First-principles data

1T-VTe2 (P-3m1), +1% uniaxial strain along [0001] | LDA | atomic volume: 23.9 Å³/atom; vs experiment: unstrained VTe2 (C2/m): volume = 24.47 Å³/atom (diffraction)
CoCsF₅K₂ (P4/mbm) | PBE+U | atomic volume: 19.5 Å³/atom
Al₃RuTi₂ (I4̄m2), +2.4% biaxial strain in (001), no Poisson relaxation | PBEsol | mean nearest-neighbor separation: 2.692 angstrom | shortest Al–neighbor distance in the first coordination shell: 2.585 angstrom | longest Al bond length in the first coordination shell: 2.974 angstrom
Ga2NP (P-4m2) | r²SCAN | Debye temperature from elastic wave velocities: 511.3 K
AgCuS₃Th (Cmcm), in the KThCuS₃ lattice | SevenNet-0 (machine-learned potential) (remark: without LO-TO splitting) | highest-frequency Γ mode without LO–TO splitting: 292 1/cm
Bi₂STe₂, 2D sheet, +3.6% uniaxial strain along the shortest lattice vector, other dimensions fixed | PET-OMat-S (machine-learned potential) | strain energy: 7.402 meV atom⁻¹ | uniaxial stress as force per unit width (positive for tension): 1.983 N/m
monoclinic LaO₄Ta (P2₁/c), +0.5% axial strain in the [010] direction | r²SCAN (remark: doubtful) | m_e*: 0.98 mₑ
Mg6CdZnO8 (C2/m), +1.5% uniaxial strain along [100] | PBE | harmonic average of the effective mass of holes over crystal directions: 1.049 mₑ | strain energy: 1.755 meV atom⁻¹ | applied uniaxial stress (σ > 0 for tension): 3.887 GPa
InGaTe3 (R32) | r²SCAN | D(E) averaged from about 0.2 eV below to about 0.2 eV above E_F: 0.138 states/eV per atom | Hill-averaged shear modulus G_H: 8.50 GPa | polycrystalline Young's modulus (Hill): 24.13 GPa | elastic modulus C11: 72.35 GPa | elastic modulus C12: 50.58 GPa | elastic modulus C13: 31.70 GPa
ordered Sr₀.₅Ca₀.₅TiO₃ (I4̄2m), +0.8% biaxial strain parallel to (001) | MACE-MPA-0 (machine-learned potential) | atomic volume: 12.0 Å³/atom
O₆Pb₂SnTi (Fm3̄m) | MACE-MPA-0 (machine-learned potential) | atomic volume: 13.3 Å³/atom
PtS₃SeSn (P3m1) | vdW-DF-C09 | theoretical minimum direct band gap: 1.185 eV
wurtzite AsGa | bond-order (force field) | elastic modulus C44: 37.56 GPa
Ni (Fm-3m) | RPBE (remark: doubtful) | net spin moment: 0.64 μB per atom; vs experiment: saturation moment per atom = 0.6 μB (bulk value)
Al₃GaIn₂N₆ (Cm) | PBE | cell length a: 12.11 angstrom | lattice parameter b: 3.273 angstrom | c lattice constant: 7.802 angstrom | density ρ: 5.152 g/cm3 | mean nearest-neighbor separation: 1.955 angstrom | angle β between the conventional lattice vectors a and c: 104.6 degrees
ordered AlP₀.₂₅As₀.₇₅ (Cm) | GLLB-SC (remark: doubtful) | m_e*: 0.39 mₑ
WMoO6, sheet, +1.2% uniaxial strain along a shortest lattice vector | PBE (remark: doubtful) | ionisation energy: 8.09 eV
ordered Ge₁.₅Si₁.₅N₄ (Pm), -1% biaxial strain parallel to (001) | PBE | strain energy: 3.227 meV atom⁻¹ | mean in-plane stress σ_∥ (positive = tensile): -4.020 GPa
Cd₆SSe₂Te₃ (C2) | PET-OMAD-S (machine-learned potential) | formation energy: -0.35 eV per atom
Al₄LaTi (P6/mmm), +1.5% axial strain in the [112̄0] direction | PET-MAD-S 1.6 (machine-learned potential) (remark: without LO-TO splitting) | highest-frequency Γ mode without LO–TO splitting: 362 1/cm
NbTaN2 (P-6m2), on the lattice of NbVN2 | PBEsol | D(E) averaged from about 0.2 eV below to about 0.2 eV above E_F: 0.103 states/eV per atom
O₆Pb₂SnZr (P4/mmm), external pressure of 2.5 GPa | PBE (remark: doubtful) | harmonic average of the effective mass of holes over crystal directions: 1.671 mₑ
ordered Na₀.₅Li₂.₅Sb (P3m1) | PBEsol | elastic modulus C33: 58.91 GPa | elastic modulus C44: 14.38 GPa | Poisson's ratio (Voigt–Reuss–Hill average): 0.199 | longitudinal wave velocity of the polycrystalline aggregate: 4.317 km/s | polycrystalline shear wave velocity: 2.646 km/s | Debye temperature from elastic wave velocities: 315.3 K
m-HfO₂ | r²SCAN (remark: doubtful: it includes the strain energy of another functional's geometry) | energy relative to the Pbca phase: -9.90 meV atom⁻¹